{"formula": "ilmenite-type MgSiO₃", "xc": "PET-OMAD-S (machine-learned potential)", "remark": "without LO-TO splitting", "highest phonon wavenumber at q = 0 (without LO–TO splitting) [1/cm]": 774, "observed": "highest zone-centre phonon 802 cm⁻¹ (powder, 293 K, Raman spectroscopy)"}
{"formula": "BInN2", "sg": "I-42d", "xc": "PET-OMAD-S (machine-learned potential)", "remark": "without LO-TO splitting", "highest phonon wavenumber at q = 0 (without LO–TO splitting) [1/cm]": 815}
{"formula": "NiGa2", "sg": "P-3m1", "case": "on the lattice of NiAl2", "xc": "GGA-PBE", "remark": "without LO-TO splitting", "highest phonon wavenumber at q = 0 (without LO–TO splitting) [1/cm]": 254}
{"formula": "RhAl", "sg": "No. 194", "xc": "GGA-PBEsol", "remark": "without LO-TO splitting", "highest phonon wavenumber at q = 0 (without LO–TO splitting) [1/cm]": 371}
{"formula": "Ca2AsBr", "sg": "R-3m", "xc": "PET-OMAD-S (machine-learned potential)", "remark": "without LO-TO splitting", "highest phonon wavenumber at q = 0 (without LO–TO splitting) [1/cm]": 231}
{"formula": "rocksalt ScS", "case": "at 5 GPa", "xc": "PET-OMAD-S (machine-learned potential)", "remark": "without LO-TO splitting", "highest phonon wavenumber at q = 0 (without LO–TO splitting) [1/cm]": 359}
{"formula": "WC-type ZrS", "xc": "LDA", "remark": "without LO-TO splitting", "highest phonon wavenumber at q = 0 (without LO–TO splitting) [1/cm]": 337}
{"formula": "ordered Hg₀.₅Zn₀.₅Se", "sg": "No. 156", "xc": "GGA-PBEsol", "remark": "without LO-TO splitting", "highest phonon wavenumber at q = 0 (without LO–TO splitting) [1/cm]": 207}
{"formula": "wurtzite ZnSe", "xc": "GGA-PBEsol", "remark": "without LO-TO splitting", "highest phonon wavenumber at q = 0 (without LO–TO splitting) [1/cm]": 214, "observed": "ZnSe (zincblende, F-43m): highest zone-centre phonon 207 cm⁻¹ (Raman scattering)"}
{"formula": "CsCl-type CaPd", "sg": "No. 221", "xc": "GGA-PBEsol", "remark": "without LO-TO splitting", "highest phonon wavenumber at q = 0 (without LO–TO splitting) [1/cm]": 162}
{"formula": "TaW2", "sg": "I4/mmm", "case": "on the lattice of TaNi2", "xc": "PET-OMAD-S (machine-learned potential)", "remark": "without LO-TO splitting", "highest phonon wavenumber at q = 0 (without LO–TO splitting) [1/cm]": 301}
{"formula": "PtCu₂Al", "sg": "No. 164", "xc": "GGA-PBEsol", "remark": "without LO-TO splitting", "highest phonon wavenumber at q = 0 (without LO–TO splitting) [1/cm]": 331}